Simulation summary

Within DFT (r2SCAN), Sr2Ru4Ge2AsP (space group Amm2) (+2% biaxial strain in the (100) plane) is found to have a lowest zone-centre optic mode frequency (negative when imaginary) of 99.28 cm-1. When unstrained InTe (I4/mcm) is measured, the band gap is 0.22 eV (polycrystal, optical absorption). InTe (space group #12) (on the lattice of InSe) was studied in HSE06+D3(BJ), where its calculated smallest direct gap equals 1.596 eV. Within DFT (PBEsol), Al<sub>2</sub>S<sub>2</sub>Se (space group #44) (on the lattice of Ga2S2Se) is found to have a calculated E<sub>g</sub> of 1.05 eV. N<sub>3</sub>VZn<sub>2</sub> (space group #36) was studied in DFT (r2SCAN), where its density equals 5.403 g/cm3, its ⟨d<sub>NN</sub>⟩ equals 1.864 Å, its lattice parameter a equals 9.475 Å, its b lattice parameter equals 5.555 Å, its length of lattice vector c equals 5.225 Å and its avg. NN distance at the V site (4 neighbors) equals 1.818 Å. Within rSCAN, Ta3W2Ti (space group P4/mmm) is found to have a N(E) within ~0.2 eV of E<sub>F</sub> of 1.089 states/eV per atom. Bi<sub>2</sub>GeMg (space group #122) was studied in DFT (r2SCAN), where its calculated E<sub>g</sub> equals 0.00 eV. Within hybrid DFT (HSE06), AlIn<sub>2</sub>NSb<sub>2</sub> (space group #119) is found to have a formation energy per atom of 0.13 eV/atom. Within DFT (r2SCAN), B<sub>6</sub>Nb<sub>2</sub>Ti (space group #166) is found to have a N(E) within ~0.2 eV of E<sub>F</sub> of 0.251 states/eV per atom. Within vdW-DF3-opt2, Au<sub>3</sub>NbW<sub>2</sub> (space group #123) is found to have a V/N of 16.6 A^3/atom. Within hybrid DFT (HSE06), CuPt<sub>2</sub>Ta (space group #47) (remark: without LO-TO splitting) is found to have a highest phonon wavenumber at q = 0 (without LO–TO splitting) of 194 cm-1. FrH<sub>2</sub>Pt (space group #63) was studied in r2SCAN+D3(BJ), where its formation energy per atom equals -0.32 eV/atom. Cd<sub>2</sub>Se<sub>3</sub>Te<sub>2</sub>Zn<sub>3</sub> (space group #160) (-0.5% biaxial strain in the (11-20) plane) was studied in Stillinger-Weber (force field) (remark: without LO-TO splitting), where its highest phonon wavenumber at q = 0 (without LO–TO splitting) equals 314 cm-1.